At the vdW-DF level, Cd3HgS3Te (R3m) shows a lowest zone-centre optic mode frequency (negative when imaginary) of 19.85 1/cm.

According to r2SCAN, CuZn3Te4 (P-43m) ((110) in-plane biaxial strain of +2%) has a strain energy per atom of 5.060 meV/atom and a mean in-plane stress (negative in compression) of 1.457 GPa.

According to vdW-DF2, Sc3Zn2Cd (P4/mmm) (cell parameters taken from Sc3Zn2In) has a DOS within ~0.2 eV of EF of 1.066 states/eV per atom.

At the HSE06 level, BaSrAsI (R3m) (+1.6% equibiaxial strain in (11-20), other strain components zero) shows a theoretical minimum direct band gap of 2.154 eV, a strain energy per atom of 3.655 meV/atom and a mean in-plane stress (negative in compression) of 0.899 GPa.

At the PBEsol level, VRhZn (P4/nmm) ((001) in-plane biaxial strain of -3%) (remark: without LO-TO splitting) shows a top zone-centre optical mode of 350 1/cm.

According to WC, LiCaZn4Ga2Al2 (C222) has a DOS within ~0.4 eV of EF of 0.365 states/eV per atom.

According to SOGGA, In2Sc3P4N (Cm) has a DOS within ~0.4 eV of EF of 0.219 states/eV per atom.

According to HSE06, ZrCuAg (P4/nmm) has an enthalpy of formation of 0.0 eV/atom.

According to MS2, CsRbO (F-43m) has an enthalpy of formation of -0.9 eV/atom.

According to r2SCAN, Ni2B (dinickel boride) (C2/m) has a mean atomic volume of 9 A^3/atom. As measured, Ni2B (I4/mcm) has a volume of 8.82 Å³/atom (diffraction).

At the PBEsol level, Ag2Co5 (I4/mmm) shows a ρ of 9.865 g/cm³, a mean NN distance of 2.464 Å, an a-axis lattice constant of 2.634 Å, a cell length c of 24.77 Å and a mean first-shell distance at the Co site of 2.562 Å.

According to RPA@r²SCAN, cubic perovskite KTO (initialized in the P4mm phase) (remark: doubtful: it includes the strain energy of another functional's geometry) has an enthalpy of formation of -2.9 eV/atom. Experiment gives it a formation enthalpy of -1408 kJ/mol, or -2.919 eV/atom (perovskite, powder, calorimetry).

At the r²SCAN+D4 level, NaAuS (Cmcm) shows a hole effective mass mh* harmonically averaged over directions of 0.796 m_e.

At the HSE06 level, MoSi2-type Au2Al (I4/mmm) (remark: doubtful: it includes the strain energy of another functional's geometry) shows an enthalpy of formation of -0.3 eV/atom. In the lab, Au2Al (phase not stated) shows a formation enthalpy of -25 kcal/mol (298 K).

At the HSE06 level, ScCd3AlO6 (R3m) (at a pressure of 16 GPa) shows a lowest zone-centre optic mode frequency (negative when imaginary) of -36.22 1/cm.

According to HSE06, ordered Na0.5K0.5Cl (R-3m) has a theoretical minimum direct band gap of 6.370 eV.